{"formula": "AlCl2F", "sg": "Immm", "xc": "optB86b-vdW", "exfoliation energy normalised by in-plane area [meV Å⁻²]": 17.4}
{"formula": "RbSc2Cl2F5", "sg": "I4/mmm", "xc": "HSE06", "calculated smallest direct band-gap energy E_g,dir [eV]": 5.06}
{"formula": "Eu2H2(BH4)Cl", "sg": "Cm", "xc": "HSE06", "HSE06 band gap [eV]": 2.56}
{"formula": "Y4P3", "sg": "R-3m", "xc": "r2SCANh", "calculated E_g [eV]": 0.00}
{"formula": "MgZrN2", "sg": "I41/amd", "xc": "r2SCAN", "formation energy from the elements [eV per atom]": -1.61}
{"formula": "LaOsSi3", "sg": "I4mm", "xc": "r2SCAN", "density ρ [g/cm3]": 7.48, "signed distance to the hull of all other phases (positive above) [meV atom⁻¹]": 3, "atomization energy per atom [eV per atom]": 5.88, "DOS at the Fermi level [per eV per atom]": 0.37}
{"formula": "CeNi2P2", "sg": "I4/mmm", "xc": "r2SCAN", "average volume per atom [A^3/atom]": 14.7}
{"formula": "GaThTaO6", "sg": "Cm", "xc": "HSE06", "calculated E_g [eV]": 5.51}
{"formula": "orthorhombic LaYO3", "sg": "Pnma", "xc": "r2SCAN", "compression modulus [GPa]": 144}
{"formula": "GaCrS3", "sg": "Pnma", "xc": "PBE", "average volume per atom [A^3/atom]": 21.3}
{"formula": "LiCr2Te4", "sg": "Fd-3m", "xc": "PBE", "average volume per atom [A^3/atom]": 26.5}
{"formula": "Rb2SnGeF6", "sg": "Pm", "xc": "rev-vdW-DF2", "average volume per atom [A^3/atom]": 21.2}
{"formula": "Fe3CrO6", "sg": "Cm", "xc": "r2SCAN", "density ρ [g/cm3]": 4.86, "signed distance to the hull of all other phases (positive above) [meV atom⁻¹]": 40, "atomization energy per atom [eV per atom]": 5.29}
{"formula": "paramelaconite (Cu4O3)", "xc": "PBE", "average volume per atom [A^3/atom]": 12.4, "measured": "volume 12.09 Å³/atom (diffraction)"}
{"formula": "LiRh2O4", "sg": "Fd-3m", "case": "double counting: following, kelvin: 600", "xc": "PBEsol+DMFT at 600 K, paramagnetic", "DMFT-calculated electronic gap of the paramagnet [eV]": 0.0, "effective mass enhancement from dynamical mean-field theory": 1.4, "electronic specific heat coefficient γ per formula unit from dynamical mean-field theory [mJ/(mol K²)]": 29.7, "largest screened local moment along one axis from paramagnetic DMFT [μB]": 0.3, "maximum DMFT instantaneous local moment √⟨m_z²⟩ [μB]": 1.22}
{"formula": "NiRhZnGa", "sg": "I-4m2", "xc": "r2SCAN", "compression modulus [GPa]": 189}